Calculated properties

At the rVV10 level, W$_{2}$MoS$_{6}$ in P3m1, no. 156 shows a heat of formation of -0.92 eV per atom.
At the PET-OMAD-S (machine-learned potential) level, ZrN in P63/mmc (+1.5% biaxial strain in the (0001) plane) shows a lowest zone-center optical phonon frequency (negative if imaginary) of 166.3 cm-1.
At the PBE+D3(BJ) level, As2YB3N6 in P3m1 shows a volume per atom of 11.7 Å³ per atom.
At the rev-vdW-DF2 level, CuSe$_{2}$O$_{5}$ (copper(II) diselenite) in C2/c, no. 15 (ε$_{biax}$ = +1.5% in the (010) plane) (remark: not the ground state) shows a maximum local spin moment of 0.571 μB, an E(ε) − E(0) of 0.508 meV atom⁻¹ and a direction-averaged in-plane stress σ$_{ip}$ (positive for tension) of 0.608 GPa. Experimentally, unstrained CuSe2O5 (monoclinic, C2/c) has an ordered moment of 0.52 μB (single crystal, for Cu, 6 K, single-crystal neutron diffraction).
According to PBE, Fe$_{5}$B$_{2}$Si in I4/mcm, no. 140 has a maximum local spin moment of 2.110 μB.
According to MACE-MPA-0 (machine-learned potential), MgSnN$_{2}$ (magnesium tin nitride) in P3m1, no. 156 (remark: without LO-TO splitting) has an ω$_{max}$(Γ) of 631 cm-1.
At the r2SCAN level, KLiMn$_{3}$O$_{7}$ in Fmmm, no. 69 shows a maximum local spin moment of 2.910 μB.
According to PBE, Hf$_{5}$CN$_{4}$ in R$\bar{3}$m, no. 166 (ε$_{biax}$ = -1.6% in the (0001) plane) has an a of 3.173 Å, a c-axis length of 39.97 Å, a mass density of 13.73 g cm⁻³, an average nearest-neighbor distance of 2.254 Å, a shortest Hf nearest-neighbour distance of 2.249 Å and a maximum first-shell Hf–neighbour separation r$_{max}$ of 2.303 Å.
At the CHGNet 0.3.0 (machine-learned potential) level, a two-dimensional crystal of SnSSe (biaxial strain ε$_{∥}$ = +1%) (remark: without LO-TO splitting) shows an ω$_{max}$(Γ) of 250 cm-1.
According to PBEsol, Cd$_{2}$LaTaN$_{4}$ in I$\bar{4}$m2, no. 119 has an a of 4.530 Å, a c-axis length of 10.90 Å, a mass density of 8.919 g cm⁻³, an average nearest-neighbor distance of 2.207 Å, a shortest La nearest-neighbour distance of 2.366 Å and a maximum first-shell La–neighbour separation r$_{max}$ of 2.655 Å.
At the PBEsol level, Li$_{2}$CdSi in P$\bar{6}$m2, no. 187 shows a volume per atom of 17.7 Å³ per atom.
According to LDA, a two-dimensional crystal of ordered MoS$_{1.5}$Se$_{0.5}$ (remark: doubtful) has an ionization energy of 5.81 eV.
At the PBE level, VW in Cmmm, no. 65 (ε$_{biax}$ = -1.5% in the (001) plane) shows an a of 3.051 Å, a unit-cell edge length b of 4.384 Å, a c-axis length of 4.366 Å, a mass density of 13.35 g cm⁻³, an average nearest-neighbor distance of 2.663 Å and a shortest W nearest-neighbour distance of 2.663 Å.
According to PBEsol, ordered RuGe$_{0.25}$Si$_{0.75}$ in R3, no. 146 (remark: without LO-TO splitting) has an ω$_{max}$(Γ) of 437 cm-1.
According to PBEsol, HgCd4S3Se2 in Cm (on the lattice of HgZn4S3Se2) has a calculated band gap E$_{g}$ of 0.47 eV.
According to MACE-MPA-0 (machine-learned potential), CrNbO$_{4}$ (chromium orthoniobate) in Cmmm, no. 65 has an arithmetic mean of the Voigt and Reuss shear moduli of 90.37 GPa, a polycrystalline Young's modulus (Hill) of 237.1 GPa, a Poisson's ratio (Voigt–Reuss–Hill average) of 0.312, a polycrystalline longitudinal sound velocity of 8.057 km/s, a transverse sound velocity v$_{t}$ of the polycrystalline aggregate of 4.211 km/s and a θ$_{D}$ from the mean sound velocity of 624.2 K. As measured, CrNbO4 (alloy, P42/mnm) has a shear modulus of 100 GPa and a Young's modulus of 253 GPa.